Experiment gives unstrained Ag (P63/mmc) a volume of 18.04 Å³/atom (diffraction). We ran MEAM (force field) on 4H hexagonal Ag (+1% axial strain in the [11-20] direction) and found that its cell volume per atom is 16.9 Å³/atom.